First-principles data

HSE06//r²SCAN+rVV10 predicts that a single Si adatom on Si(100)-(2×1), with one Cl on each dimer atom (remark: the same calculation in r2SCAN+rVV10 missed its lab check on barriers; the adatom is metastable, as it's lower once it enters or rearranges the surface; it may sink or react before it hops) has an adatom migration barrier for hopping in the most favorable direction of 0.538 eV.
harmonic transition-state theory on r²SCAN+rVV10//rev-vdW-DF2 predicts that SiCl2CH2CHCH2(ads) → CH2CHCH2(ads) + SiCl2(ads) on mixed-terminated (Co/Si) CoSi2(110) (remark: the same calculation in rev-vdW-DF2 missed its lab check on barriers) has a log10 of the forward rate constant in s⁻¹ at 200 °C of 1.1, a log10 of the forward rate constant in s⁻¹ at 300 °C of 3.1, a log10 of the forward rate constant in s⁻¹ at 400 °C of 4.6 and a base-10 logarithm of the per-site reverse rate constant in s⁻¹ at 300 °C and unit coverages of 6.7.
r²SCAN ΔSCF on r²SCAN+rVV10 geometries gives an F atom (in F5W; bonded to W; F-W 1.86 Å) of reacted WF6 (split into F5W (on Ge and Si) and F (on Si)) on bare Si0.5Ge0.5(100), with buckled dimers (p(2×2)) (coverage 0.82 per nm²) (remark: its lab check passed, but had no case like this; one random arrangement of the alloy; other products may be lower; less sure, as electrons probably drifted into a level that the hole pulls down) a F 1s binding energy (referenced to the vacuum level of the adsorbate-free surface, calibrated to one measured line) of 689.51 eV.
r²SCAN predicts that Pd on the In site in zinc-blende InP (net spin 2 μB at charge +1 and 3 μB at charge 0) (remark: the same atoms are lower as another defect; the spin is unsure; such energies were too low in their lab check) has a vertical PL energy, conduction band electron captured by the defect at q = +1 of 0.86 eV, a vertical photoionisation energy for electron release from charge state 0 of 1.01 eV and an optical ionization energy (vertical) for hole detrapping from charge +1 of 0.17 eV.
LAK on r²SCAN geometries predicts that a Zn atom (bonded to 5 O; 2.87 Å from the defect) at an O vacancy holding two H (charge 0; as two H on metals; the missing O was bonded to 3 In; nearest metals In at 2.0 Å, In at 2.3 Å, In at 2.5 Å, Zn at 2.9 Å and In at 3.4 Å) in amorphous ternary oxide containing indium and zinc in a mole ratio of 5 to 1 (remark: such values missed their lab check; a learned potential made the glass) has a C_Q(⁶⁷Zn) of 17.2 MHz.
r²SCAN+rVV10//rev-vdW-DF2 gives the reaction Ni(Me-amd)2(g) → Ni(s) + CH3NC(CH3)NCH2(g) + CH3CHNCH3(g) + HCN(g) + H2(g) (Me-amd: N,N'-dimethylacetamidinate) (remark: this method missed its lab check, putting depositions too far uphill) a ΔE_el for the reaction of 2.72 eV, a reaction Gibbs energy at 200 °C with all gaseous species at partial pressures of 1 bar of 0.20 eV, a reaction Gibbs energy at 300 °C with all gaseous species at partial pressures of 1 bar of -0.25 eV and a reaction Gibbs energy at 400 °C with all gaseous species at partial pressures of 1 bar of -0.69 eV.
transition-state theory on RPBE//r²SCAN+rVV10 predicts that the reaction CH4(g) + H* → CH3* + H2(g) (exchange with a surface group; the two bonds swap partners) at a surface Si atom on (11-20)-oriented 4H-SiC with its surface capped by H atoms (1.07 nm² cell) (remark: not checked against measurements) has a decadic logarithm of the rate of passage over the barrier (s⁻¹ per empty site) starting from gas at 1 Torr and 1100 °C of -9.8, a decadic logarithm of the rate of passage over the barrier (s⁻¹ per empty site) starting from gas at 1 Torr and 1350 °C of -7.6 and a decadic logarithm of the rate of passage over the barrier (s⁻¹ per empty site) starting from gas at 1 Torr and 1600 °C of -5.9.
transition-state theory on r²SCAN+rVV10 gives V/Rh(100) (single adatom) (remark: this method missed its lab check on barriers; the program warned about an electronic state; the prefactor is assumed, and may be tenfold off) a rate per path of the adatom exchange mechanism with a surface-layer atom at 25 °C of 0.0095 s⁻¹, a rate per path of the adatom exchange mechanism with a surface-layer atom at 100 °C of 8.5 s⁻¹, a rate per path of the adatom exchange mechanism with a surface-layer atom at 250 °C of 20000 s⁻¹ and a rate per path of the adatom exchange mechanism with a surface-layer atom at 400 °C of 1.4e+06 s⁻¹.
r²SCAN+rVV10//rev-vdW-DF2 predicts that the sublimation 1/4 Zn4(C5H9O2)4(Et)4(s) → ZnC7H14O2(g) (C5H9O2 has SMILES [O-]CC1CCCO1) (molecular crystal, space group I41/a, 2 formula units per primitive cell) (remark: the same calculation in rev-vdW-DF2 missed its lab check on differences between like compounds) has a static sublimation energy without vibrational contributions of 151.5 kJ mol⁻¹ and a ΔH_sub(298 K) of 148.4 kJ mol⁻¹.
r²SCAN+rVV10 gives a free-standing (001) film of 6 cation layers cut from monoclinic (P21/c) Hf0.5Zr0.5O2 (Hf and Zr in alternate planes, 2×1 cell, bare, doped with 2 In for Hf and 1 O vacancy per 53 Å² cell, dopants in the second cation layer at the face with the lower vacuum level before doping) (remark: not checked against measurements; includes a lasting rearrangement of the host) a solution energy per In from bixbyite-type (C-type) In2O3, precipitating monoclinic HfO2 of 0.661 eV per In and a change in vacuum level difference upon doping (initially higher-E_vac face minus initially lower-E_vac face) of -0.36 eV.
RPBE gives Rh2Si [No. 62] (Co2Si-type structure, axes b < a < c) an a-axis lattice constant of 5.531 angstrom, a cell parameter along the b axis of 3.975 angstrom and a c lattice constant of 7.447 angstrom. As measured, it has a = 5.41, b = 3.93, c = 7.38 Å (X-ray diffraction, on the paper's own axes).
r²SCAN+rVV10 gives the band of the symmetric Ru-N stretch of N bonded to C and three Ru (mixed with the motion of the slab's own bonds; one mode per cell) at the reacting site after the step NMe2* → NMe* + CH3* (earlier: NMe2 is adsorbed alone) on bare Ru(0001) (1.0 nm² cell) (remark: not checked against measurements; the product may have lower forms) an integrated IR absorption intensity per cell, polarised along the surface normal of 0.1 km/mol.